DFT results

[DFT (PBEsol)] Co3Ni2AgIn2 (space group #160): magnetic moment = 0.5 μB/atom
[RS-DDH] Ag2CuF4 (space group Cmce): magnetic moment = 0.1 μB/atom
[SOGGA] IrRh2Co2Pt3 (space group Fmmm): magnetic moment = 0.7 μB/atom
[DFT (r2SCAN)] Gd3Sn7 (space group #65): magnetic moment = 2.1 μB/atom
[PBEsol+SOC] SnReMoS6 (space group #156): magnetic moment = 0.1 μB/atom
[DFT (PBEsol)] UIr (space group #14), under uniaxial strain of +3% in the [010] direction: magnetic moment = 0.7 μB/atom [observed: unstrained UIr (P21/c): saturation moment per atom = 0.25 μB (2 K, magnetisation along the easy axis)]
[DFT (r2SCAN)] paramontroseite VO2, under uniaxial strain of -1% in the [001] direction: magnetic moment = 0.3 μB/atom
[rVV10] VTe2 (space group #205): magnetic moment = 1.0 μB/atom
[DFT-LDA] VMnCoPt (space group #47): magnetic moment = 0.3 μB/atom
[TM] Cr4Al11 (space group P-1), +3.6% uniaxial strain along [100], other dimensions held: magnetic moment = 0.3 μB/atom
[r²SCAN+rVV10] RhCo3 (space group #187), under uniaxial strain of +0.5% in the [0001] direction: magnetic moment = 1.5 μB/atom
[DFT (PBEsol)] Sr3Ru2O7 (space group I4/mmm), +2% biaxial strain in the (110) plane: magnetic moment = 0.2 μB/atom
[hybrid DFT (HSE06)] magnetite (Fe3O4) (space group #227), sheared by +4.5% between the [110] and [001] axes: magnetic moment = 0.6 μB/atom [observed: unstrained Fe3O4 (inverse spinel, Fd-3m): saturation moment per atom = 0.57 μB (0 K, rounded value)]
[DFT (r2SCAN)] Ba2WCuO6 (space group #139): magnetic moment = 0.1 μB/atom
[AM05+U] Sr2Fe2OSe2F2 (space group #139), ferromagnetic: magnetic moment = 0.9 μB/atom
[DFT-LDA] ordered Rb0.5K0.5Co2Te2 (space group #12), ferromagnetic: magnetic moment = 0.3 μB/atom